- BiSbTeSe2 [R3m]: PBE static k value 65; vs measured: BiSbTeSe2 (alloy, R-3m): static permittivity = 200 (in the basal plane, Drude-Lorentz fit of far-infrared reflectivity)
- HgF [I4/mmm, No. 139]: r²SCAN volume per atom 18 Å³ per atom; vs measured: volume = 18.25 Å³/atom (diffraction)
- inyoite (CaB3O3(OH)5·4H2O): SCAN (remark: it relaxed far from the starting structure) B0 33 GPa
- YbB6 [Pm-3m, No. 221]: optB86b-vdW E_f -0.4 eV/atom
- Ti2CS [P63/mmc]: PBEsol, at 300 K with vibrations, on the crystal relaxed again in that volume per atom 12 Å³ per atom; vs measured: volume = 12.49 Å³/atom (diffraction)
- TmPO4 [I41/amd, No. 141]: rev-vdW-DF2 B0 157 GPa; vs measured: bulk modulus = 144 GPa (zircon, 300 K, high-pressure XRD)
- Bi3(TeO6)(BO3) [P63], on the r2SCAN structure: HSE06 with spin-orbit coupling calculated lowest direct bandgap 3.65 eV
- Yb2Ni12P7 [P-6, No. 174]: revPBE net magnetic moment μ 0.0 μ_B/atom